- InGaS2 (R3m), -0.5% uniaxial strain along [0001]: PET-OMat-S+D3(BJ) (machine-learned potential) (remark: without LO-TO splitting) highest Γ-point phonon frequency 330 cm⁻¹
- zinc blende CdS, +2.4% uniaxial strain along [111]: DFT-PBEsol (remark: without LO-TO splitting) highest Γ-point phonon frequency 229 cm⁻¹ [measured: CdS (F-43m): highest zone-centre phonon = 246 cm⁻¹ (film, 4.1 nm, 100 K, in situ resonant Raman)]
- CaZnSn (P63mc), at 1.5 GPa: DFT-PBEsol (remark: without LO-TO splitting) highest Γ-point phonon frequency 232 cm⁻¹
- Heusler TiFe2Sn, +1.8% shear strain between [001] and [110]: DFT (LDA) (remark: without LO-TO splitting) highest Γ-point phonon frequency 280 cm⁻¹
- Pt2Si (Fm-3m): hybrid DFT (HSE06) (remark: without LO-TO splitting) highest Γ-point phonon frequency 328 cm⁻¹
- Mg3Zn2S5 (R3m): DFT-PBEsol (remark: without LO-TO splitting) highest Γ-point phonon frequency 406 cm⁻¹
- Ni2In2Ge (P-3m1): DFT-PBEsol (remark: without LO-TO splitting) highest Γ-point phonon frequency 205 cm⁻¹
- RbSnInBr4Cl2 (C2), -2.4% biaxial strain in the (001) plane, other dimensions held: DFT-PBEsol (remark: without LO-TO splitting) highest Γ-point phonon frequency 241 cm⁻¹
- Ni2CuIn (P4/mmm): HSE12s (remark: without LO-TO splitting) highest Γ-point phonon frequency 235 cm⁻¹
- NiGe (P213): DFT-PBEsol (remark: without LO-TO splitting) highest Γ-point phonon frequency 246 cm⁻¹
- InGa7Se6S2 (P3m1): MACE-MPA-0+D3(BJ) (machine-learned potential) (remark: without LO-TO splitting) highest Γ-point phonon frequency 308 cm⁻¹
- MgCd3S4 (P-43m): PET-OMAD-S (machine-learned potential) (remark: without LO-TO splitting) highest Γ-point phonon frequency 329 cm⁻¹
- Mo4Pt3Rh (Cmm2): PET-OMat-S (machine-learned potential) (remark: without LO-TO splitting) highest Γ-point phonon frequency 228 cm⁻¹
- PbCdSn2Se4 (P2/m): PET-MAD-S 1.6 (machine-learned potential) (remark: without LO-TO splitting) highest Γ-point phonon frequency 148 cm⁻¹
- AuNi3 (Pm-3m): EAM (force field) (remark: without LO-TO splitting) highest Γ-point phonon frequency 249 cm⁻¹
- CdZn4S3Se2 (R3m): DFT (r2SCAN) (remark: without LO-TO splitting) highest Γ-point phonon frequency 336 cm⁻¹